Formula & Space group & Theory & Mean atomic volume [Å^3/atom] & lab value \\
\hline
ThGeO4 & I41/amd & DFT (PBEsol) & 14.3 & volume = 14.24 Å³/atom (diffraction) \\